We ran OFR2 on A15 Ta3Au and found that its volume is 17.4 Å3/atom. As measured, Ta3Au (Pm-3n) has a volume of 17.78 Å³/atom (diffraction).

We ran DFT-r2SCAN on ordered PdCoSi0.75Ge0.25 [I4mm] and found that its volume is 12.8 Å3/atom.

We ran DFT-r2SCAN on Ti4NbMo3Fe4 [P2/m] (at 4 GPa) and found that its volume is 14.3 Å3/atom.

When C4H6N2Te2Ge [Pmmn] is calculated with rVV10 (remark: doubtful: it relaxed to a cell whose proportions differ from the given one's by over 8%), the volume is 16.0 Å3/atom.

We ran DFT-PBEsol on ordered Ta0.5Nb0.5C [P2/m] (ordered variant in P2/m) and found that its volume is 11.0 Å3/atom.

When In2Al2PAs3 [Cmm2] (-1.5% biaxial strain in the (001) plane) is calculated with MACE-MPA-0 (machine-learned potential), the volume is 25.2 Å3/atom.

We ran MACE-MPA-0 (machine-learned potential) on V2NiRh [Cmcm] and found that its volume is 13.0 Å3/atom.

We ran MEAM (force field) on A15 Mo3Pt [Pm-3n] (under biaxial strain of +2% in the (001) plane) and found that its volume is 15.1 Å3/atom. Experimentally, unstrained Mo3Pt (Pm-3n) has a volume of 15.50 Å³/atom (diffraction).